DFT-PBEsol predicts that Sn3Pb2Si3 (Amm2) (at 1 GPa) has a density of states within about 0.2 eV of the Fermi energy of 0.150 states/eV per atom.
LDA (VWN) predicts that YMo2Al4 (I4/mmm) has a density of states within about 0.2 eV of the Fermi energy of 0.510 states/eV per atom.
rev-vdW-DF2 predicts that Ga3NPAs (P3m1) has a density of states within about 0.2 eV of the Fermi energy of 0.091 states/eV per atom.
v2-sregTM predicts that Mo2RuRh3Si2 (I4mm) has a density of states within about 0.2 eV of the Fermi energy of 0.479 states/eV per atom.
DFT-PBEsol predicts that Ga4N3As (P3m1) (+3% uniaxial strain along [1-100]) has a density of states within about 0.2 eV of the Fermi energy of 0.107 states/eV per atom, an energy difference ΔE with respect to the unstrained lattice of 5.523 meV atom⁻¹ and a uniaxial normal stress (compression negative) of 4.672 GPa.
HSE03+SOC predicts that WRuCu2 (Amm2) has a density of states within about 0.2 eV of the Fermi energy of 0.564 states/eV per atom.
DFT (r2SCAN) gives LaNiSn2Ge (I4mm) a density of states within about 0.2 eV of the Fermi energy of 0.278 states/eV per atom, a Drude ħω_p (rms average over x, y and z) of 4.048 eV, a Drude plasma frequency for light polarized in the basal plane of 4.692 eV, a ħω_p,c of 2.263 eV, a direction-averaged ρλ of 23.34 10⁻¹⁶ Ω m² and a bulk resistivity × MFP, basal plane of 17.64 10⁻¹⁶ Ω m².
rSCAN predicts that CdY2Ag (P4/mmm) (+1.2% biaxial strain in the (001) plane) has a density of states within about 0.2 eV of the Fermi energy of 0.728 states/eV per atom and an average Fermi velocity of 3.922 10⁵ m/s.
hybrid DFT (HSE06) gives YScAs2 (R-3m) a density of states within about 0.2 eV of the Fermi energy of 0.071 states/eV per atom.
LDA (VWN) predicts that AuAg (R-3m) has a density of states within about 0.2 eV of the Fermi energy of 0.278 states/eV per atom, an average Fermi velocity of 13.31 10⁵ m/s, a Drude ħω_p (rms average over x, y and z) of 8.661 eV, a Drude plasma frequency for light polarized in the basal plane of 8.841 eV, a ħω_p,c of 8.289 eV and a direction-averaged ρλ of 8.801 10⁻¹⁶ Ω m². Experiment gives Au0.5Ag0.5 (alloy, Fm-3m) a plasma energy of 9.02 eV (film, Drude term of a Drude plus two-critical-point model).
revTPSS gives SnSi2 (Imma) (at 0.5 GPa) a density of states within about 0.2 eV of the Fermi energy of 0.119 states/eV per atom.
DFT (LDA) predicts that VTaCSe2 (P3m1) (+1.5% biaxial strain in the (11-20) plane, other dimensions held) has a density of states within about 0.2 eV of the Fermi energy of 0.215 states/eV per atom, an energy difference ΔE with respect to the unstrained lattice of 3.848 meV atom⁻¹ and an avg. in-plane stress (+ = tension) of 2.615 GPa.
BEEF-vdW gives InGa2B2Bi5 (R3m) (on the lattice of InGa2B2Sb5) a density of states within about 0.2 eV of the Fermi energy of 0.198 states/eV per atom.
HSE12s predicts that V4SnN2O (P-6m2) (on the lattice of Ti4SnN2O) has a density of states within about 0.2 eV of the Fermi energy of 0.517 states/eV per atom.
optB88-vdW predicts that IrGa2 (Fm-3m) has a density of states within about 0.2 eV of the Fermi energy of 0.444 states/eV per atom, an average Fermi velocity of 8.531 10⁵ m/s, an isotropic shear modulus μ (Hill approximation) of 19.58 GPa, a Young's modulus E in the Hill approximation of 55.74 GPa, a stiffness matrix element C11 of 145.6 GPa and a stiffness matrix element C12 of 109.5 GPa.
PBEsol+SOC gives rhombohedral V2O3 (-3.6% biaxial strain in the (10-10) plane) a density of states within about 0.2 eV of the Fermi energy of 0.752 states/eV per atom, a maximum spin magnetic moment on a single atom of 1.158 Bohr magnetons and a largest orbital moment magnitude on any atom of 0.021 Bohr magnetons. Experiment gives unstrained V2O3 (R-3c) an ordered moment of 1.2 μB (for V).
DFT (r2SCAN) predicts that Zr4RhCu (Cmmm) has a density of states within about 0.2 eV of the Fermi energy of 0.540 states/eV per atom.
HISS gives Sc4In2AsTe (Cmmm) a density of states within about 0.2 eV of the Fermi energy of 0.529 states/eV per atom.
LDA (VWN) predicts that VW (Fd-3m) (+0.75% biaxial strain in the (111) plane) has a density of states within about 0.2 eV of the Fermi energy of 0.887 states/eV per atom and an average Fermi velocity of 5.202 10⁵ m/s.
TPSS gives CrB-type ScSi (-1% uniaxial strain along [010]) a density of states within about 0.2 eV of the Fermi energy of 0.518 states/eV per atom and an average Fermi velocity of 4.337 10⁵ m/s.
DFT-PBEsol gives Nb4Pt (Fmmm) (on the lattice of Nb4Ni) a density of states within about 0.2 eV of the Fermi energy of 0.939 states/eV per atom.
DFT (r2SCAN) gives Cu3S2Se (R3m) a density of states within about 0.2 eV of the Fermi energy of 0.781 states/eV per atom.
BLYP gives WV2TaC4 (R3m) a density of states within about 0.2 eV of the Fermi energy of 0.444 states/eV per atom.
hybrid DFT (HSE06) gives ScBiS2 (C2/c) (-2.4% uniaxial strain along [010], other dimensions held) a density of states within about 0.2 eV of the Fermi energy of 0.122 states/eV per atom, an energy difference ΔE with respect to the unstrained lattice of 4.733 meV atom⁻¹ and a uniaxial normal stress (compression negative) of -2.566 GPa.
DFT (r2SCAN) gives HgNi (Pm-3m) (-0.75% biaxial strain in the (001) plane) a density of states within about 0.2 eV of the Fermi energy of 0.593 states/eV per atom, an average Fermi velocity of 5.649 10⁵ m/s, an energy difference ΔE with respect to the unstrained lattice of 0.118 meV atom⁻¹ and an avg. in-plane stress (+ = tension) of -0.247 GPa.
DFT (r2SCAN) predicts that TiGa (P4/mmm) (on the lattice of TiAl) (remark: doubtful) has a density of states within about 0.2 eV of the Fermi energy of 0.748 states/eV per atom.
DFT-PBEsol gives MgTaCu2 (P4/mmm) a density of states within about 0.2 eV of the Fermi energy of 0.610 states/eV per atom, an average Fermi velocity of 5.605 10⁵ m/s, an isotropic shear modulus μ (Hill approximation) of 49.58 GPa, a Young's modulus E in the Hill approximation of 130.7 GPa, a stiffness matrix element C11 of 165.8 GPa and a stiffness matrix element C12 of 94.63 GPa.
r2SCAN+D3(BJ)-ATM+SOC predicts that Nb3AuN (Pm-3m) has a density of states within about 0.2 eV of the Fermi energy of 0.820 states/eV per atom.
DFT (LDA) predicts that SrLaPd2As2 (P-3m1) has a density of states within about 0.2 eV of the Fermi energy of 0.276 states/eV per atom.
DFT-PBEsol gives BaRh2Sn (R-3m) a density of states within about 0.2 eV of the Fermi energy of 0.702 states/eV per atom and an average Fermi velocity of 4.383 10⁵ m/s.
rMS-RPBEl gives orthorhombic OsB2 (Pmmn) a density of states within about 0.2 eV of the Fermi energy of 0.198 states/eV per atom.
DFT-PBEsol predicts that ScRuPtSn (I-4m2) has a density of states within about 0.2 eV of the Fermi energy of 0.266 states/eV per atom, an average Fermi velocity of 7.359 10⁵ m/s, an isotropic shear modulus μ (Hill approximation) of 84.37 GPa, a Young's modulus E in the Hill approximation of 219.0 GPa, a stiffness matrix element C11 of 267.6 GPa and a stiffness matrix element C12 of 134.7 GPa.